Calculated properties

1. SrZnO2 in R-3m, No. 166, -1% biaxial strain in the (10-10) plane: hybrid DFT (HSE06) volume 18.8 Å³/atom; vs measured: unstrained SrZnO2 (Pnma): volume = 13.90 Å³/atom (diffraction)
2. Ni2GeSi in Pmc21: WC (remark: doubtful) density of states within about 0.2 eV of the Fermi level 0.268 states/eV per atom
3. Ge in Im-3m: DFT (r2SCAN) volume 18.7 Å³/atom; vs measured: Ge (Fd-3m): volume = 22.63 Å³/atom (diffraction)
4. LaFeGa5 in P4/mmm, on the lattice of UFeGa5: hybrid DFT (HSE06) calculated band gap 0.00 eV
5. Hf5C4O in Immm, No. 71: DFT-PBEsol bulk modulus 242 GPa
6. GaSF in P3m1, No. 156, at 1 GPa: QSGW calculated band gap 6.18 eV
7. Sn3S3Se2Te in P3m1, -1.6% biaxial strain in the (0001) plane: HSE06+D3(BJ) (remark: doubtful: the average over energy may be far from the value at the Fermi level itself, and can even change the other way) density of states within about 0.2 eV of the Fermi level 0.096 states/eV per atom
8. zincblende BeS, +1.5% biaxial strain in the (111) plane: mBJ calculated smallest direct gap 6.654 eV
9. Ca2ZrTiO6 in P4/mmm, No. 123: evGW0@PBEsol onset of strong absorption (10 per μm) 5.542 eV, reflectance at 589 nm 11.51 %, refractive index at 589 nm 2.027, extinction coefficient at 589 nm 0.000, refractive index at 193 nm 2.928, extinction coefficient at 193 nm 0.895
10. orthorhombic Bi2Se3 in Pnma, -1.5% uniaxial strain along [010]: PET-OMat-S (machine-learned potential) volume 30.2 Å³/atom; vs measured: unstrained Bi2Se3 (Pnma): volume = 28.11 Å³/atom (diffraction)
11. Cr2Te3 in R-3, on the lattice of Ti2Te3: AM05 calculated band gap 0.00 eV
12. VCuGa2 in P4/mmm, No. 123: PET-OMat-S (machine-learned potential) shear modulus (Hill average) 64.75 GPa, Young's modulus (Hill average) 166.7 GPa, elastic constant C11 192.2 GPa, elastic constant C12 83.97 GPa, elastic constant C13 101.6 GPa, elastic constant C33 222.7 GPa
13. TiCo2As2 in P-3m1, +1.5% uniaxial strain along [1-100]: DFT (r2SCAN) density of states within about 0.2 eV of the Fermi level 0.730 states/eV per atom, energy relative to the unstrained cell 1.453 meV/atom, uniaxial stress, positive in tension 2.295 GPa
14. FeWP2 in P63/mmc: DFT-PBEsol volume 12.9 Å³/atom
15. Mg3Be4S3Te4 in R3m: PET-OMat-S (machine-learned potential) formation energy -0.68 eV/atom
16. Ge3As2Sb in C2/m, -1.5% biaxial strain in the (001) plane: HSE06+D3 lattice constant a 16.06 Å, lattice constant b 3.829 Å, lattice constant c 9.794 Å, density 5.508 g/cm³, mean distance to the nearest neighbour 2.475 Å, shortest distance from Ge to its first shell of neighbours 2.436 Å
17. Ca2Al3Ga5 in Amm2: optPBE-vdW calculated band gap 0.00 eV
18. Fe2Pt3Pd7 in C2/m, No. 12: SevenNet-l3i5 (machine-learned potential) (remark: without LO-TO splitting) highest zone-center phonon frequency 229 cm-1
19. Co3Ga2B2 in Cmmm: DFT-PBEsol (remark: without LO-TO splitting) highest zone-center phonon frequency 878 cm-1
20. Al5Ga3P4As4 in Cm: hybrid DFT (HSE06) calculated smallest direct gap 1.089 eV
21. Ni2PdCuIn2 in P3m1, No. 156: DFT-PBEsol density 9.959 g/cm³, mean distance to the nearest neighbour 2.599 Å, lattice constant a 4.311 Å, lattice constant c 5.355 Å, mean distance from the Pd site to its 14 nearest neighbours 2.835 Å
22. Hg2Mg5S4Se3 in R3m, No. 160: N12 hole mass (harmonic mean over directions) 0.308 m_e
23. LaCuO2 in P63/mmc, No. 194: SevenNet-0 (machine-learned potential) lowest optical phonon at the zone centre (negative if imaginary) 33.00 cm⁻¹
24. TlHF2 in P63/mmc, No. 194: HSE06+BSE binding energy of the lowest direct exciton 1.283 eV, energy of the lowest bright exciton 4.288 eV, refractive index at 589 nm with excitons 1.760